Computed values

YTaO4 (I41md), (110) surface, 7.3 Å film
functional: DFT-HSE06
calculated minimum vertical band gap: 5.280 eV
experiment: bulk YTaO4 (C2/c): optical gap = 5.0 eV (single crystal, absorption edge from Tauc plots of polarized transmittance)

KGeF2Cl (P21/m)
functional: SevenNet-l3i5 (machine-learned potential)
min. optical phonon freq. at Γ (imag. as negative): 37.24 cm-1

Mg2PtAg3 (P2/m, no. 10)
functional: DFT-HSE06
DOS near EF (about ±0.4 eV): 0.252 states/eV per atom

Ta2N (P-31m), (10-11) surface, 10.0 Å film
functional: DFT-r2SCAN
γ_surf: 3.06 J m-2

V3AsN (Cmcm, no. 63), (110) facet, slab thickness = 5.9 Å
functional: DFT-HSE06
electron work function: 3.84 eV

Ag2Cd3HgAl2S8 (Pm)
functional: DFT-HSE06
atomic volume: 23.7 Å^3/atom

NaGaGeS4 (I-4)
functional: DFT-PBEsol
calculated largest eigenvalue gap in the neighborhood of the Fermi level: 2.713 eV
calculated E_LUMO − E_HOMO: 2.713 eV

La2Cu3ZnAl4 (P-4m2, no. 115), neutral Zn on the Cu site (4-fold site), cell size N_atoms = 30
functional: HISS
DOS near EF (about ±0.4 eV): 0.407 states/eV per atom

Sc4Li2Al3Ga (Amm2)
functional: DFT-HSE06
DOS near EF (about ±0.4 eV): 0.561 states/eV per atom
E_mix (ref. Sc2LiGa2 and Sc2LiAl2, both P4/mbm): 0.763 meV/atom

Ag5Cu4 (I4mm), neutral Ag vacancy (site 4 of 5), 36-atom cell, Ag-rich
functional: DFT (LDA)
remark: doubtful: it includes the strain energy of another functional's geometry
formation energy E_f: 1.62 eV

Na2HOBr (P21/m), (010) surface, 7.4 Å film
functional: HISS+SOC
ionisation energy: 7.33 eV

CaV2O5 (P21/m), Ba substituting for Ca, 1 in 4
functional: DFT-PBEsol
remark: doubtful: it relaxed to a cell whose proportions differ from the given one's by over 8%
total spin moment ms of the cell: 0.000 μ_B
largest atomic spin magnetic moment: 0.695 μ_B

InNiSb (F-43m, no. 216), (110) facet, slab thickness = 6.6 Å
functional: DFT-HSE06
DOS near EF (about ±0.2 eV): 0.423 states/eV per atom

scheelite-type ZrGeO4, (101) facet, slab thickness = 4.4 Å
functional: DFT-HSE06
calculated minimum vertical band gap: 5.154 eV

Ta5Sb4 (I4/m, no. 87), neutral Ta monovacancy (12-fold site), in the antimony-rich limit, using a cell of 27 atoms
functional: r2SCAN+SOC
remark: doubtful: it includes the strain energy of another functional's geometry
formation energy E_f: 3.02 eV

Y3RhPd2In2Sn (Cm, no. 8), neutral Sn on the In site, cell size N_atoms = 27
functional: DFT (LDA)
DOS near EF (about ±0.4 eV): 0.624 states/eV per atom

Ru3Ir (Pmmn, no. 59), (100) facet, slab thickness = 8.5 Å
functional: MS-B86bl
γ_surf: 2.86 J m-2

Nb2C (P-3m1, no. 164), Bi on the Nb site, sublattice concentration 1/18
functional: BLYP
remark: doubtful: it includes the strain energy of another functional's geometry
ΔE_sub: 4.45 eV

BaWO4 (C2/c, no. 15), Sn on the W site, sublattice concentration 1/4
functional: DFT-HSE06
remark: doubtful: it includes the strain energy of another functional's geometry
ΔE_sub: 8.05 eV

Ba2Pt3CuGe4 (P-4m2), neutral Cu-on-Pt antisite (4-fold site), 30-atom cell
functional: DFT (LDA)
DOS near EF (about ±0.4 eV): 0.510 states/eV per atom

RbLiBr2 (Immm), (100) surface, 8.5 Å film
functional: PBEsol+D3
calculated band gap Eg: 3.99 eV

Ru4Ir4Ni (I4/mmm, no. 139), (110) facet, slab thickness = 11.3 Å
functional: r2SCAN+rVV10
DOS near EF (about ±0.2 eV): 1.109 states/eV per atom

Zn3Ta2O8 (C2/c), Hg substituting for Zn (site 2 of 2), 1 in 6
functional: DFT-HSE06
ΔE_sub: 3.12 eV

BaY2S3 (P-3m1, no. 164)
functional: DFT-HSE06
remark: doubtful: it includes the strain energy of another functional's geometry
ΔEf: -2.22 eV atom⁻¹